(100)-oriented Pt4CuGa surface [C2/m, No. 12], 11.0-Å-thick slab / HISS / theoretical band gap 0.0 eV
(11-20)-oriented SrCaZn2Sn2 surface [P3m1, No. 156], 9.3-Å-thick slab / GGA-PBEsol / surface energy 0.9 J/m²
(100)-oriented In2AlN3 surface [I-4m2, No. 119], 10.1-Å-thick slab / HSE12 / theoretical smallest direct gap 1.969 eV
SnZrPtSTe4Se [Cm, No. 8] / GGA-PBEsol / elastic Debye temperature 183.1 K
(010)-oriented Pb2CdSeTe2 surface [Imm2, No. 44], 9.3-Å-thick slab / LDA / electron affinity 4.4 eV
Sc2Fe4SiGeC2 [Amm2, No. 38] / GGA-PBEsol / bulk modulus 196 GPa
(11-20)-oriented LaRuSbO6 surface [P312, No. 149], 7.9-Å-thick slab / HSE / largest spin moment on one atom 1.331 μB
InGaSeTe, Cd_In center in a sheet, 1 in every 9 substituted / r²SCAN / lattice constant a 4.009 Å / height between the outermost atoms 5.364 Å / mean distance from the doped site to its 4 nearest neighbours 2.763 Å / change in area per atom -2.134 %
ScTiPd6 [P4/mmm, No. 123] / r²SCAN / lattice constant a 3.932 Å / lattice constant c 7.867 Å
Fe9CoPt2 [P4/mmm, No. 123], Mn_Fe center (site 3 of 4), 1 in every 18 substituted / r²SCAN (remark: doubtful: it includes the strain energy of another functional's geometry) / substitution energy -0.1 eV
V3Sn [P4/mmm, No. 123], In_Sn center, 1 in every 8 substituted / GGA-PBEsol / density of states within about 0.4 eV of the Fermi level 0.946 states/eV per atom
(11-20)-oriented titanium digermanide surface [P6_222, No. 180], 10.6-Å-thick slab / PET-MAD-S 1.6 (machine-learned potential) / surface energy 1.4 J/m²
(100)-oriented WPtCu surface [P4/nmm, No. 129], 4.1-Å-thick slab / r²SCAN / surface energy 2.5 J/m²
Sr2Au3Zn4Al [C222, No. 21], Hg_Au center (5-fold site), 1 in every 9 substituted / GGA-PBEsol / density of states within about 0.4 eV of the Fermi level 0.447 states/eV per atom
(10-10)-oriented Ta2NiAl3 surface [P6_3/mmc, No. 194], 8.8-Å-thick slab / r²SCAN / density of states within about 0.2 eV of the Fermi level 0.621 states/eV per atom
C40 TiSi2 [P6222] / LDA (remark: doubtful: it includes the strain energy of another functional's geometry) / formation energy -0.6 eV per atom [lab value: TiSi2 (Fddd): formation enthalpy = -171 kJ/mol, or -0.591 eV/atom (solute-solvent drop calorimetry)]